First-principles data

PBEsol predicts that InLiBa$_{2}$O$_{4}$ (space group P4/mmm) has an a of 4.175 Å and a cell parameter along the c axis of 8.131 Å. PBE predicts that As substituting for O (site 1 of 2) in Mg2ZnO3 (space group Immm) (6.67% As) has an a of 3.189 Å, a lattice parameter b of 4.279 Å, a cell parameter along the c axis of 9.331 Å, an average bond length at the dopant site (6 nearest neighbors) of 2.407 Å and a lattice volume change on a per-atom basis of 8.269 %. PBE predicts that ordered GaAs$_{0.75}$Sb$_{0.25}$ (space group R3m) has an a of 4.154 Å and a cell parameter along the c axis of 40.67 Å. PBE+D3(BJ) predicts that ordered MoSe$_{1.5}$Te$_{0.5}$ (space group P3m1) (with -1.5% equibiaxial strain applied parallel to (0001)) has an a of 3.281 Å and a cell parameter along the c axis of 13.04 Å. r2SCAN predicts that ordered Mg$_{0.75}$Zn$_{0.25}$Te (space group Cmmm) has an a of 8.466 Å, a lattice parameter b of 11.67 Å, a cell parameter along the c axis of 4.205 Å, a theoretical density of 5.184 g/cm3, a mean nearest-neighbour distance of 2.828 Å and a mean bond length at the Te site for 6-fold coordination of 2.965 Å. PBE predicts that LaNiBN (space group P4/nmm) has an a of 3.745 Å, a cell parameter along the c axis of 7.472 Å, a theoretical density of 7.048 g/cm3, a mean nearest-neighbour distance of 1.897 Å and a minimum atomic pair distance r$_{min}$ of 1.449 Å. Experimentally, it has a = 3.72, c = 7.59 Å. PBEsol predicts that a Ti dopant on an In site in InAgS$_{2}$ (space group P3m1) (substitution level 1/9) has an a of 4.071 Å, a cell parameter along the c axis of 6.639 Å, an average bond length at the dopant site (4 nearest neighbors) of 2.328 Å and a lattice volume change on a per-atom basis of -1.227 %. PBE+D3(BJ) gives a Pb dopant on a Ga site in ordered In$_{0.5}$Ga$_{0.5}$Se (space group R3m) (doped with 14.3% lead, biaxially strained by +2% in the ordered crystal's own (0001) plane) an a of 3.971 Å, a cell parameter along the c axis of 24.33 Å, an average bond length at the dopant site (4 nearest neighbors) of 2.872 Å and a lattice volume change on a per-atom basis of 1.404 %.